Simulation summary

According to r2SCAN, the (101) surface plane of Y₃Ge₂ (P4/mbm, tetragonal) (5.5 Å thick layer) has an avg. NN distance rNN of 2.791 Å, a film thickness measured between the outermost atomic centers of 4.453 Å and a shortest interatomic contact of 2.553 Å.
According to r2SCAN+D3(BJ), the (100) surface plane of CaSc₂Zn₉ (C2/m, monoclinic) (12.8 Å thick layer) has an electronic density of states near the Fermi level (within about 0.2 eV) of 0.541 states/eV per atom.
At the r2SCAN level, IrGaO₄ (I4₁md, tetragonal) shows an a of 6.334 Å, a lattice parameter c of 6.143 Å, a calculated density of 8.783 g/cc, an avg. NN distance rNN of 1.926 Å and an average distance between Ga and its 6 nearest neighbours of 1.965 Å.
At the HSE06 level, the (110) surface plane of WNi₃Zn₂ (P4/mmm, tetragonal) (11.3 Å thick layer) (remark: doubtful: it includes the strain energy of another functional's geometry) shows a surface energy per unit area of 2.16 J m⁻².
At the r2SCAN level, the (110) surface of TiVWMn (F-43m) (6.4 Å film) shows a surface energy per unit area of 2.89 J m⁻².
At the r2SCAN level, the (101) surface of Zr4In2N (I41/amd) (8.7 Å film) shows a surface energy per unit area of 1.75 J m⁻².
According to PET-OMat-S (machine-learned potential), WCrFeAl (F-43m, cubic) has a lowest optical-branch frequency at the BZ center (negative for an imaginary mode) of 169.5 cm⁻¹.
At the r2SCAN+D3(BJ)-ATM level, a Sn dopant on a Ga site (Sn_Ga) (site 3 of 4) in Mg₂ZnGa₉ (P4/mmm, tetragonal) (1/18 substitution) (remark: doubtful: it includes the strain energy of another functional's geometry) shows a substitution energy E_sub of 0.34 eV.
According to LDA, the (101) surface plane of Mg₄ZnIn₅ (P4/mmm, tetragonal) (12.6 Å thick layer) has a work function φ of 3.62 eV.
At the SevenNet-0 (machine-learned potential) level, a C dopant on a N site (C_N) in ScZrN (P3m1, trigonal) (1/9 substitution) shows a substitution energy E_sub of 1.96 eV.
At the PET-MAD-S 1.6+D3(BJ) (machine-learned potential) level, an In dopant on an Al site (In_Al) in MgAl₂Se₄ (P-42m, tetragonal) (1/8 substitution) shows a substitution energy E_sub of 0.78 eV.
At the GW (G0W0 from PBEsol) level, a Nb dopant on a vanadium site (Nb_V) in ScVO₄ (Cmcm, orthorhombic) (1/6 substitution) shows a computed max. energy gap near EF of 5.481 eV and a computed HOMO-LUMO energy gap ΔEHL of 5.481 eV. As measured, undoped ScVO4 (I41/amd) has an optical gap of 3.49 eV (77 K, lowest band of the luminescence excitation spectrum).
According to optB88-vdW, Pt₃Ir₂Al (Cmmm, orthorhombic) (remark: doubtful: it includes the strain energy of another functional's geometry) has a formation enthalpy of -0.26 eV atom⁻¹.
According to HSE06+D3(BJ), CaC₁₂ (P6/mmm, hexagonal) has an electronic density of states near the Fermi level (within about 0.4 eV) of 0.155 states/eV per atom.
At the PBEsol+DMFT level, the (110) surface plane of RhCoZnAl (F-43m, cubic) (4.1 Å thick layer) shows a computed E_gap of 0.00 eV.
According to SevenNet-0+D3(BJ) (machine-learned potential), a neutral Bi vacancy (V_Bi) (site 2 of 3) in Bi₃SbSTe₅ (Cm, monoclinic) (supercell size: 30 atoms, reference: pure elements) has a formation enthalpy of 1.67 eV.